DFT results

crystal; functional; volume per atom [A^3/atom]; measured
cubic disodium molybdate; r²SCAN; 13.3; volume = 13.50 Å³/atom (298 K, diffraction)